When orthorhombic platinum silicide is calculated with r2SCAN, corrected for spin-orbit coupling, the formation energy is -0.67 eV per atom. Experiment gives PtSi (Pnma) a formation enthalpy of -120 kJ/mol (298.15 K).
When Zn3As2 (zinc arsenide) (space group P4_2/nmc) (based on the r2SCAN crystal structure) is calculated with HSE06 with spin-orbit coupling, the theoretical band gap is 0.51 eV. Experiment gives Zn3As2 (I41/acd) a band gap of 1.0 eV.
We ran optB88-vdW on InTi2C MAX phase and found that its elastic constant C33 is 246 GPa, its elastic constant C44 is 84.6 GPa and its elastic constant C66 is 107 GPa.
When Fe3P (space group I-4) is calculated with BLYP, the lattice constant a is 9.217 Å and the lattice constant c is 4.445 Å. In experiments on Fe3P (I-4), a = 9.11, c = 4.458 Å (D0_e).
When monoclinic lanthanum vanadate is calculated with vdW-DF2, the lattice constant a is 6.910 Å, the lattice constant b is 7.445 Å, the lattice constant c is 8.603 Å and the cell angle β is 126.00 degrees. As measured, LaVO4 (P21/c) has b = 7.276, c = 6.717 Å (monoclinic monazite, 300 K, P21/n setting, powder XRD, on the paper's own axes).
We ran optB86b-vdW on Mn2CaO4 (space group Pbcm) (remark: in its own antiferromagnetic order) and found that its net magnetic moment is 0.00 μB per atom.
We ran PET-OMATPES (a learned potential that was trained on r2SCAN), at its own relaxed structure and not DFT's on α-BeH2 (space group Ibam) and found that its formation energy is -0.10 eV per atom. Experimentally, BeH2 (phase not stated) has a formation enthalpy of -4.6 kcal/mol (298.15 K).
When ThCr2Si2-type Pd2BaAs2 is calculated with revPBE+D3, the formation energy is -0.73 eV per atom.
When fluorite-type Ga2Au is calculated with r2SCAN0, the volume is 18.3 Å³ per atom. Measurements on Ga2Au (Fm-3m) find a volume of 18.57 Å³/atom (diffraction).
When α-zirconium monosilicide is calculated with r2SCAN+rVV10, the formation energy is -1.00 eV per atom. In experiments on it, the formation enthalpy is -37 kcal/mol (FeB type, 298 K).
When CsTmCdTe3 (space group Cmcm) (on the r2SCAN+rVV10 structure) is calculated with r2SCANh (remark: 4f levels left out), the theoretical band gap is 2.36 eV. In experiments on CsTmCdTe3 (Cmcm), the band gap is 2.01 eV (orthorhombic).
We ran PBE+D3 on C15 Rh2Lu and found that its lattice constant a is 7.396 Å. As measured, Rh2Lu (Fd-3m) has a = 7.412 Å (C15 Cu2Mg type).
When InBa3S4Cl (space group I4/mcm) (after r2SCAN+rVV10 structural relaxation) is calculated with G₀W₀@r2SCAN, the theoretical least direct gap is 4.68 eV.
We ran an optimally tuned hybrid with spin-orbit coupling on olivine-type cadmium orthogermanate (based on the r2SCAN crystal structure) and found that its theoretical band gap is 3.61 eV. Measurements on it find an optical gap of 3.15 eV (taken as an indirect transition, at an unstated temperature, from photoelectrolysis spectra).
When Bi2MnTe4 (space group R-3m) is calculated with SCAN (remark: without LO-TO splitting), the highest zone-center phonon frequency is 149 cm⁻¹.
We ran vdW-DF-cx on hcp Co (space group P63/mmc) and found that its isotropic shear modulus is 119 GPa, its isotropic Young's modulus is 306 GPa, its isotropic Poisson's ratio is 0.287, its elastic constant C11 is 405 GPa, its elastic constant C12 is 188 GPa and its elastic constant C13 is 128 GPa. Experimentally, Co (P63/mmc) has a shear modulus of 77.47 GPa (averaged experimental value referred to 0 K), a Young's modulus of 206.8 GPa (hcp), a Poisson's ratio of 0.31 (polycrystal, 295 K), a C11 of 307 GPa (hcp, 298 K), a C12 of 165 GPa (hcp) and a C13 of 103 GPa (single crystal, 298 K).